First-principles data

* Zn₂TeCl₃ (space group P2₁/c): r2SCAN+D4 density 3.83 g/cm³, energy above competing phases 15 meV/atom
* CaY2BeO5 (space group Pna21), (210) surface: r2SCAN surface energy 1.42 J/m²
* Ba₂CaOsO₆ (space group Fm-3m): r2SCAN net magnetic moment 0.20 μB per atom
* CaAg₂Au (space group I4/mmm), (112) slab: r2SCAN surface energy 0.73 J/m²
* Fe₃Co₅ (space group Cmmm): the RPA on formation and cohesion (on r2SCAN's orbitals) cohesive energy by the RPA 4.28 eV per atom
* Ca₇Pt₂₄SnO₄₈ (space group Cmmm): r2SCAN shear modulus 69 GPa, Young's modulus 187 GPa
* Al8As7N (space group F-43m): r2SCANh volume 20.8 Å³ per atom
* MgHgO₂ (space group R-3m): HSE06 (remark: or more) least vertical distance from the electrons' band to the next, near its edge, in HSE06 3 eV
* CeNiB₄ (space group I4/mmm): r2SCAN+rVV10 shear modulus 158 GPa, Young's modulus 377 GPa
* Ba₂OTe (space group P4/nmm): HSE06 volume 37.3 Å³ per atom [lab value: volume = 31.49 Å³/atom (200 K, diffraction)]
* TaBe3 (space group R-3m): r2SCAN formation energy -0.26 eV per atom
* CaAl2O4 (space group P21/m), (010) surface: r2SCAN adsorption energy of H2O by the try's functional -1.15 eV